Simulation summary

* tetragonal lanthanum yttrium oxide (La$_2$YO$_2$) (I4/mmm): PBEsol calculated energy band gap 0.00 eV
* monoclinic Mg$_2$Ca$_2$SiGe (Cm): r2SCAN formation enthalpy -0.58 eV/atom
* SrCaCo4As4 (I422): PET-OMat-S (machine-learned potential) (remark: doubtful: it relaxed to a cell whose proportions differ from the given one's by over 8%) average volume per atom 18.5 Å^3/atom
* triclinic C$_{10}$H$_{18}$Br$_2$N$_4$S$_2$Sn (P$\bar{1}$), at 6 GPa: r²SCAN+D3(BJ) average volume per atom 8.8 Å^3/atom [lab value: C10H18Br2N4S2Sn (P-1) at ambient pressure: volume = 11.75 Å³/atom (293 K, diffraction)]
* Pb2MgSi2O7 (P-421m): WC (remark: doubtful: it includes the strain energy of another functional's geometry) formation enthalpy -2.28 eV/atom
* chalcopyrite CdSnP2 (I-42d), +3.6% shear strain between [110] and [001]: HSE06 calculated E$_g$ (direct) 1.109 eV, hole effective mass (harmonic mean over directions) 0.187 m₀, energy difference ΔE with respect to the unstrained lattice 4.574 meV per atom, stress in shear 1.598 GPa [lab value: unstrained CdSnP2 (I-42d): band gap = 1.2 eV]
* MgSn5Se6 (C2/m): r2SCAN average volume per atom 26.5 Å^3/atom
* monoclinic Cd$_4$SSe$_2$Te (P2/m): PET-OMAD-S (machine-learned potential) (remark: without LO-TO splitting) ω$_{max}$(Γ) 180 1/cm